Computed values

Y5In2As (yttrium indium arsenide) (Ama2) by r2SCAN meta-GGA -> ΔH_f -0.78 eV/atom
RbLiPdAs2 (rubidium lithium palladium arsenide) (Cmcm) by r2SCAN meta-GGA -> atomic volume 23.6 Å³ per atom
OsB (osmium boride) (P-6m2) by DFT-LDA -> TDDFT absorption depth at 30.4 nm 23.1 nm, TDDFT absorption depth at 58.4 nm 4.4 nm, TD-DFT reflectivity R at λ = 30.4 nm 1.79 %, TD-DFT reflectivity R at λ = 58.4 nm 43.5 %
KTe (P63/mmc) by r2SCAN meta-GGA -> crystal density 3.29 g/cm³, energy above the convex hull of competing phases -13 meV per atom, cohesive energy (E_coh) 2.58 eV/atom
InGaI2 (Amm2) by r2SCAN+rVV10 -> ΔH_f -0.41 eV/atom
CsBi2F7 (cesium bismuth fluoride) (Cmm2) by a fit to the RPA's screening (on r2SCAN's bands) -> inverse range of the dielectric screening 1.26 Å⁻¹
NbRe intermetallic (Pm-3m) by r2SCAN meta-GGA -> crystal density 14.27 g/cm³, energy above the convex hull of competing phases -84 meV per atom, cohesive energy (E_coh) 7.34 eV/atom, N(E_F) 0.22 per eV per atom; vs measured: Nb0.5Re0.5 (alloy, σ, P42/mnm): density = 14.4 g/cm³
Ca2CdAs2 (calcium cadmium arsenide) (Cmc2_1) by HSE06 hybrid DFT -> calculated minimum direct energy gap 1.63 eV; vs measured: band gap = 1.0 eV (UV/vis absorption)
TaI3F6 (C2) by HSE06 hybrid DFT -> calculated band gap E_g 2.15 eV
RaSr2Ca intermetallic (Fm-3m) by r2SCAN meta-GGA -> magnetization M 0.00 μ_B/atom
LiCuZnSi (lithium copper zinc silicide) (F-43m) by DFT (PBE) -> crystal density 5.19 g/cm³, energy above the convex hull of competing phases 87 meV per atom, cohesive energy (E_coh) 2.81 eV/atom, N(E_F) 0.16 per eV per atom
LiSrP (lithium strontium phosphide) (Pnma) by HSE06 hybrid DFT -> calculated minimum direct energy gap 1.88 eV
KZr3AsS4 (P2/m) by r2SCAN+rVV10 -> crystal density 3.89 g/cm³, energy above the convex hull of competing phases 38 meV per atom, cohesive energy (E_coh) 5.51 eV/atom, N(E_F) 0.38 per eV per atom
Hg4B6O13 (I-43m) by r2SCAN meta-GGA -> atomic volume 10.7 Å³ per atom
SrCaAs2 (strontium calcium arsenide) (P-62m) by HSE06 hybrid DFT -> calculated minimum direct energy gap 1.50 eV
Ca2PF (Pmmn) by r2SCAN meta-GGA -> crystal density 2.55 g/cm³, energy above the convex hull of competing phases 23 meV per atom, cohesive energy (E_coh) 4.52 eV/atom
TaIBr3 (Immm) by HSE06 hybrid DFT -> calculated band gap E_g 1.89 eV
CuCdAsSe4 (I-4) by r2SCAN+rVV10 -> atomic volume 24.3 Å³ per atom
LiMgH3 (lithium magnesium hydride) (R3) by GW (G₀W₀@r2SCAN) -> calculated band gap E_g 5.67 eV
Hg4Nb3S6 (mercury niobium sulfide) (P-62m) by r2SCAN+rVV10, for the best-conducting or the mean polarisation (remark: above a zero of ε1 at 0.42 eV that is too damped to count) -> lowest plasmon excitation energy (polarization-averaged or polarized along the best-conducting direction) 18.96 eV
rhombohedral perovskite HgTiO3 (R3c) by r2SCAN meta-GGA -> static dielectric constant ε_0 71.7
CsRb2Li3Sb2 (cesium rubidium lithium antimonide) (R-3m) by r2SCAN meta-GGA -> calculated minimum direct energy gap 1.75 eV
BaCeCl3F3 (P-6) by DD-r2SCANH with spin-orbit coupling -> difference between the lowest direct and fundamental band gaps (E_dir − E_g) in DD-r2SCANH 0.03 eV
LaBr2 (lanthanum bromide) (I4/mmm) by phonons alone in r2SCAN, at 300 K -> electronic mean free path ℓ at room temperature calculated with r²SCAN 7.8 nm
NaAc2Cu3O6 (C2/m) by r2SCAN+rVV10 -> crystal density 7.78 g/cm³, cohesive energy (E_coh) 5.24 eV/atom, N(E_F) 0.14 per eV per atom
NaAlBr4 (Cmcm) by r2SCAN+rVV10 -> static dielectric constant ε_0 7.8
ZrNbInC (zirconium niobium indium carbide) (P-6m2) by r2SCAN meta-GGA -> ΔH_f -0.67 eV/atom
Dy3Rh2PdBi3 intermetallic (P-62m) by r2SCAN meta-GGA (remark: 4f levels left out) -> calculated band gap E_g 0.00 eV
TlSnF5 (thallium tin fluoride) (P4/m) by r2SCAN+rVV10 -> magnetization M 0.00 μ_B/atom
SnSeS (P2_1/m) by HSE06 hybrid DFT -> calculated minimum direct energy gap 1.77 eV
MgAl2Ge3 (magnesium aluminum germanide) (I4_1/amd) by r2SCAN meta-GGA -> α_sol (flat surface) 15 %, Q_LSP (−ε′/ε″) at 250 nm 3.23, reflectance R at λ = 250 nm 85 %, visible light transmittance of a film 10 nm thick 8 %, variation of reflectance R with polarisation at 250 nm 6 points, intermediate-to-maximum principal plasma frequency ratio 0.96
KBiO2 (potassium bismuth oxide) (C2/c) by HSE06, of the electrons alone, at long wavelengths -> linear birefringence 0.294, refractive index 1.899